When AlAs₃Ga₂ (space group Imm2, orthorhombic) is calculated with LDA, the electron effective mass is 0.05 electron masses.

When ScNbO₄ (scandium niobate) (space group Cmmm, orthorhombic) is calculated with HSEsol, the calculated smallest direct gap is 3.598 eV. As measured, ScNbO4 (monoclinic wolframite-type, P2/c) has a band gap of 4.8 eV (powder, UV-vis diffuse reflectance).

We ran AM05 on V6GeSi (space group Pm-3) (+2.4% uniaxial strain along [001]) and found that its volume is 12.9 Å³ per atom.

We ran PBEsol on CNTiV (space group P4/mmm, tetragonal) (-2% uniaxial strain along [001]) (remark: doubtful) and found that its energy relative to the unstrained cell is 7.535 meV/atom.

We ran PET-OMAD-S (machine-learned potential) on N₄PSc₅ (space group C2/m, monoclinic) (-1.5% uniaxial strain along [010], other dimensions held) and found that its energy relative to the unstrained cell is 2.878 meV/atom and its uniaxial stress, positive in tension is -4.934 GPa.

When Br₃CuPRb₄ (space group P6̄m2, hexagonal) is calculated with PET-OMat-S (machine-learned potential) (remark: without LO-TO splitting), the highest zone-center phonon is 507 cm⁻¹.

When Li3PS4 (space group I-42m) is calculated with optB88-vdW, the hole mass (harmonic mean over directions) is 1.288 m_e.

When B2 IrAl (space group Pm-3m) (at 1.5 GPa) is calculated with revTPSS, the volume is 13.3 Å³ per atom.